Computed values

compound	space group	case	theory	remark	result	observed
Tl₂PdTe₂	#55	-	r2SCAN+rVV10	-	volume per atom 29.2 Å3/atom	-
SrReOF₄	#15	-	r²SCAN	-	largest local moment 1.26 Bohr magnetons; Js 0.00 T; magnetic energy difference ΔE = E_other − EFM (lowest-energy other order) -263 meV per magnetic atom	-
K₂NbI₄F₂	#139	-	r²SCAN	-	volume per atom 34.8 Å3/atom	-
Li3B2Cl9	P21	-	r2SCAN+rVV10	-	E_f -1.56 eV atom⁻¹	-
TiNbF8	Cmmm	-	HSE	-	largest local moment 0.41 Bohr magnetons; Js 0.00 T; magnetic energy difference ΔE = E_other − EFM (lowest-energy other order) -10 meV per magnetic atom	-
Fe₂TiO₄ (iron orthotitanate)	#12	-	r2SCAN+U	-	E_f -2.16 eV atom⁻¹	Fe2TiO4 (spinel, Fd-3m): formation enthalpy -1501.2 kJ/mol (298 K)
CaInBr₃	#63	-	G0W0 with the Bethe-Salpeter equation (from r2SCAN)	estimated for the indirect exciton, with the direct one at 4.78 eV	computed optical energy gap from BSE on top of G0W0 4.49 eV	-
Ir₅Si₃	#63	-	r²SCAN	-	E_f -0.35 eV atom⁻¹	-
B₇Se₃	#12	start: r²SCAN	G0W0@r2SCAN	-	smallest direct quasiparticle gap from G0W0 on top of r2SCAN 2.73 eV; energy of the minimum direct gap above Eg in r²SCAN-based G₀W₀ 0.17 eV	-
Cs₂MnPdCl₆	#123	-	r2SCAN+U+rVV10	-	magnetic moment per atom 0.00 μB per atom	-
K2BN2	I4/mmm	-	r²SCAN	-	density 2.02 g/cm3; E_hull (compound itself excluded from the hull) 248 meV per atom; cohesive energy Ec 3.90 eV atom⁻¹	-
Rb₂TaSbO₆	#12	temperature: 1200	PET-MAD	-	linear thermal expansivity α averaged over 300–1200 K in MD with a foundation potential 12.2 ppm/K; thermal expansion anisotropy (max − min over the cell axes) from 300 K to 1200 K in MD with a universal interatomic potential 12.7 ppm/K	-
LiLuS₂	#166	-	r²SCAN	-	E_f -2.09 eV atom⁻¹	-
NiRe2O8	P-3m1	-	r2SCAN+rVV10	-	density 5.63 g/cm3; E_hull (compound itself excluded from the hull) -87 meV per atom	-
Ba2TiSnO6	P4/mmm	-	GGA-PBE	-	computed electronic band gap 1.81 eV	-
Ba₂MnPtO₆	#187	-	r2SCAN+U	-	magnetic moment per atom 0.00 μB per atom	-
palmierite-type strontium orthovanadate	-	-	r2SCANh	-	computed electronic band gap 5.07 eV	band gap 3.45 eV (powder, 295 K, UV-visible diffuse reflectance)
scheelite-type bismuth arsenate	-	-	GGA-PBE	-	magnetic moment per atom 0.00 μB per atom	-
K₂NaAlP₂	#72	-	G0W0@r2SCAN, before the exciton	-	computed G0W0 band gap without excitonic effects 2.77 eV	-
SrMn3O4	I-42m	-	r2SCAN+U	-	E_f -2.17 eV atom⁻¹	-
LaScNi4B4	C2	-	GGA-PBE	-	E_f -0.48 eV atom⁻¹	-
Tl2MgHgF6	Fm-3m	-	r²SCAN	-	E_f -2.42 eV atom⁻¹	-
trigonal yttrium oxyfluoride	-	-	r2SCAN+rVV10	-	volume per atom 13.0 Å3/atom	volume 13.10 Å³/atom (diffraction)
ZnBe5N4	P3m1	-	derived from r2SCAN and from AFQMC on cohesion (with the RPA's size correction)	-	AFQMC cohesive energy density 0.645 eV/Å³	-
KMn2SnO6	Ama2	-	r2SCAN+rVV10	-	shear elastic modulus 32 GPa; elastic modulus 81 GPa	-
Cs₂PbPdBr₆	#225	-	r2SCAN+rVV10	-	density 5.16 g/cm3; E_hull (compound itself excluded from the hull) 33 meV per atom; cohesive energy Ec 3.07 eV atom⁻¹	-
CsYbCl3	Pm-3m	-	HSE	-	computed electronic band gap 3.10 eV	-
MnGaGe	#129	-	r²SCAN	-	volume per atom 16.2 Å3/atom	-
Rh2MnSi	R-3m	-	r²SCAN	-	magnetic moment per atom 0.00 μB per atom	-
Ti₂N₂IBr	#25	-	HSE	-	computed electronic band gap 0.50 eV	-
GaMoO₃	#148	-	HSE	-	largest local moment 1.45 Bohr magnetons; Js 0.00 T	-
Na3Mn2Sb3O12	R3	-	r2SCAN+U	-	density 4.98 g/cm3; E_hull (compound itself excluded from the hull) 49 meV per atom	-